DFT results

## SrGaAl2Si (P-3m1)
WC results
calculated bandgap: 0.00 eV

## SiP2O7 (P63/m)
r²SCAN results
calculated bandgap: 7.02 eV

## Cu3Co (Fm-3m)
WC results
remark: not the ground state
calculated bandgap: 0.00 eV

## ZrTiSi2 (Pmc2_1), uniaxially strained by -1% along [001]
GGA-PBEsol results
calculated bandgap: 0.00 eV

## Ga2SeS (P-6m2), P-6m2 site ordering, fraction of unlike pairs = 0%
PBE+D3(BJ) results
calculated bandgap: 1.11 eV

## InAlN2 (P3m1), +1.5% (0001) biaxial strain
HSE06@PBE results
calculated bandgap: 2.18 eV
experiment: Al0.5In0.5N (alloy, wurtzite, P63mc): optical gap = 2.56 eV (film, sputtered on sapphire, degenerate n-type 10^20-10^21 cm-3, Burstein-Moss shifted)

## InGaAlP3 (P3m1), sheared by +1.5% between the [0001] and [11-20] axes
GW (G₀W₀@PBE) results
calculated bandgap: 1.62 eV

## Ba2PbSb2 (Cmc2_1)
r2SCAN+D3(BJ) results
calculated bandgap: 0.34 eV

## SnSSe (C2/m)
HSEsol results
calculated bandgap: 1.33 eV
experiment: SnSSe (alloy, P-3m1): band gap = 1.59 eV (nanostructure, diffuse reflectance)

## GaBP2 (R3m), +1% uniaxial strain along [0001], other dimensions held
GGA-PBE results
calculated bandgap: 0.37 eV

## In3AlN4 (Pm), uniaxially strained by -2.25% along [010]
HSE06@PBE results
calculated bandgap: 1.17 eV

## K4ZnAs2 (R-3m)
r²SCAN results
calculated bandgap: 1.17 eV

## PtS2, atomically thin sheet, +2% in-plane biaxial strain
PBE+SOC results
calculated bandgap: 1.65 eV

## BaCd2P2 (P-3m1), +1.6% equibiaxial strain in (0001), other strain components zero
HSE results
calculated bandgap: 1.09 eV
experiment: unstrained BaCd2P2 (P-3m1): band gap = 1.51 eV (extrapolated with Varshni's formula, for 0 K, by photoluminescence)

## Cd2SSe (P-4m2)
HSE results
calculated bandgap: 1.81 eV

## LiLaBi2 (P4/nmm), [110] axis strained by +1.5%, remaining dimensions unchanged
rSCAN results
calculated bandgap: 0.00 eV

## ScGaN2 (P3m1)
GW (G₀W₀@PBE) results
calculated bandgap: 2.92 eV

## Ba3SrNb2O9 (P-3m1)
HSE06@PBE results
calculated bandgap: 4.86 eV

## LaNbO4 (Cmmm)
HSE06@PBE results
calculated bandgap: 3.90 eV
experiment: LaNbO4 (monoclinic fergusonite, C2/c): band gap = 4.35 eV (powder, UV-vis diffuse reflectance)

## Zr2TiPdSi4 (Pm), -2.4% (010) biaxial strain
SCAN results
calculated bandgap: 0.00 eV

## Si7C (P-43m), +5.4% shear strain between [110] and [001]
GGA-PBE results
calculated bandgap: 0.00 eV

## ferruccite (NaBF4) (Cmcm), +1% biaxial strain in the (100) plane
GGA-PBEsol results
calculated bandgap: 7.92 eV

## AuHO2, atomically thin sheet, uniaxial strain εxx = -1.5%, x ∥ shortest lattice vector
PBE0@PBE results
calculated bandgap: 3.92 eV

## GeP, atomically thin sheet
LAK results
calculated bandgap: 2.27 eV

## Hg3S2Se (P3m1), at 4 GPa
LDA (VWN) results
calculated bandgap: 0.00 eV

## alpha-AlPO4
PBE+D3 results
calculated bandgap: 5.93 eV
experiment: AlPO4 (phase not stated): optical gap = 8.1 eV

## Ga5AlP5As (Cm)
DFT-LDA results
calculated bandgap: 0.51 eV

## InAlSb2 (P-4m2), uniaxially strained by -0.5% along [100]
GW (G₀W₀@LDA) results
calculated bandgap: 0.96 eV

## PbGeCO6 (P2), under an applied pressure of 5 GPa
GGA-PBE results
remark: doubtful
calculated bandgap: 0.99 eV

## In2SeS (R3m), +0.75% (0001) biaxial strain
HSE06@PBE results
remark: doubtful: the step to a band edge, which was taken from another method's bands, may not hold here
calculated bandgap: 0.73 eV

## Mg3MnZn2O6 (P3m1), P3m1 site ordering, fraction of unlike pairs = 25%
GGA-PBEsol results
remark: not the ground state
calculated bandgap: 0.00 eV

## Pb3BPO3 (P6_3/mmc)
HSE results
calculated bandgap: 0.00 eV